Simulation summary

Q: What does DFT-LDA give for gallium(III) phosphide (GaP) in P6_3/mmc, hexagonal (at 3 GPa)?
A: The atomic volume is 20 A^3/atom.
In experiments on GaP (F-43m) at ambient pressure, the volume is 20.24 Å³/atom (diffraction).

Q: What does GGA-PBE give for Pb2ZnSSe2 in I-4m2, tetragonal?
A: The ρ is 5.649 g cm⁻³, the mean nearest-neighbour distance is 2.698 Å, the lattice parameter a is 4.391 Å, the c-axis lattice parameter is 20.43 Å and the average distance from the Pb site to its 4 nearest neighbors is 2.912 Å.

Q: What does SevenNet-0 (machine-learned potential) give for TaMoCo6 in P4/mmm, tetragonal?
A: The lowest zone-center optical phonon frequency (negative if imaginary) is 89.66 cm⁻¹.

Task: estimate the HSE06@PBE result for K4ZnBiAs in R3m, rhombohedral ((10-10) in-plane biaxial strain of -1%).
Answer: theoretical Eg (direct) 1.020 eV

Task: estimate the r²SCAN result for Ta3VW2N6 in Pmm2, orthorhombic ((001) in-plane biaxial strain of -1.5%).
Answer: lattice parameter a 2.860 Å, unit-cell parameter b 8.380 Å, c-axis lattice parameter 5.043 Å, ρ 14.37 g cm⁻³, mean nearest-neighbour distance 2.162 Å and shortest N–neighbor distance in the first coordination shell 2.145 Å

Task: estimate the GGA-PBEsol result for ordered Ga0.5Al0.5N in R3m, rhombohedral.
Answer: atomic volume 11 A^3/atom

Task: estimate the r²SCAN result for C40 niobium disilicide in P6_422, hexagonal ((0001) in-plane biaxial strain of -2.4%).
Answer: atomic volume 14 A^3/atom
Experimentally, unstrained NbSi2 (P6222) has a volume of 14.60 Å³/atom (diffraction).

Q: What does MEAM (force field) give for Mn2Co3Ni3 in P-4m2 (+2% uniaxial strain along [001], other dimensions held)?
A: The ΔE vs. the undeformed cell is 3.394 meV per atom and the uniaxial stress (tension positive) is 4.751 GPa.

Q: What does PET-MAD-S 1.6 (machine-learned potential) give for Mg3Al4 in C2/m, monoclinic?
A: The bulk modulus B0 is 55 GPa.

Task: estimate the GGA-PBE result for VMnN in I4_1md, tetragonal (ε = +4.5% along [100], all other strain components zero) (remark: doubtful).
Answer: DOS within ~0.2 eV of EF 0.554 states/eV per atom, spin polarization around the Fermi energy -37.02 %, maximum local spin moment 1.976 Bohr magnetons, ΔE vs. the undeformed cell 20.66 meV per atom and uniaxial stress (tension positive) 13.31 GPa

Task: estimate the PET-OMAD-S (machine-learned potential) result for pyrochlore cadmium pyroantimonate (uniaxially strained by +3% along [001]).
Answer: ΔE vs. the undeformed cell 6.671 meV per atom and uniaxial stress (tension positive) 5.784 GPa

Task: estimate the GGA-PBEsol result for CdSiN2 in P3m1, trigonal.
Answer: E_f -0.2 eV/atom

Task: estimate the PW91 result for MoGaAs in I4mm, tetragonal ((110) in-plane biaxial strain of +1.6%).
Answer: DOS within ~0.2 eV of EF 0.236 states/eV per atom and average electron speed at the Fermi level 3.566 10⁵ m/s

Q: What does GGA-PBEsol give for K2HgF2Cl2 in I4/mmm, tetragonal?
A: The hole effective mass (harmonic mean over directions) is 0.536 m_0.

Task: estimate the DFT-LDA result for CuInAsCl in R3m, rhombohedral.
Answer: atomic volume 19 A^3/atom

Task: estimate the PBE+U result for Ca4RuMnO8 in P4/mmm, tetragonal.
Answer: atomic volume 12 A^3/atom

Task: estimate the HSE result for silicon (Si).
Answer: theoretical bandgap 1.3 eV
In the lab, it shows a band gap of 1.1 eV (bulk).

Q: What does r²SCAN give for cubic rubidium calcium fluoride?
A: The lowest zone-center optical phonon frequency (negative if imaginary) is 65.71 cm⁻¹.

Q: What does EAM (force field) give for AlCu in P4/mmm (-2.25% uniaxial strain along [110], other dimensions held) (remark: doubtful: it relaxed to a cell whose proportions differ from the given one's by over 8%)?
A: The lowest zone-center optical phonon frequency (negative if imaginary) is 245.1 cm⁻¹.

Task: estimate the r²SCAN result for AlB2-type VB2 in P6/mmm (-1% biaxial strain in the (0001) plane).
Answer: lowest zone-center optical phonon frequency (negative if imaginary) 488.2 cm⁻¹

Q: What does MACE-MPA-0 (machine-learned potential) give for rocksalt indium(III) nitride in Fm-3m, cubic ((001) in-plane biaxial strain of -2.25%) (remark: without LO-TO splitting)?
A: The top zone-centre optical mode is 302 cm⁻¹.
Experiment gives InN (F-43m) a highest zone-centre phonon of 457 cm⁻¹ (film, Raman scattering).

Q: What does WC give for antiperovskite La3InN in Pm-3m, cubic?
A: The DOS within ~0.2 eV of EF is 0.520 states/eV per atom.

Q: What does GGA-PBEsol give for ordered Zr0.25Ti0.75O2 in C222, orthorhombic ((100) in-plane biaxial strain of +2.4%)?
A: The lattice parameter a is 5.256 Å, the unit-cell parameter b is 10.13 Å, the c-axis lattice parameter is 5.544 Å, the ρ is 4.082 g cm⁻³, the mean nearest-neighbour distance is 1.944 Å and the shortest O–neighbor distance in the first coordination shell is 1.914 Å.

Q: What does rVV10 give for FeBr3 in R-3 (-2.4% biaxial strain in the (0001) plane) (remark: without LO-TO splitting)?
A: The top zone-centre optical mode is 207 cm⁻¹.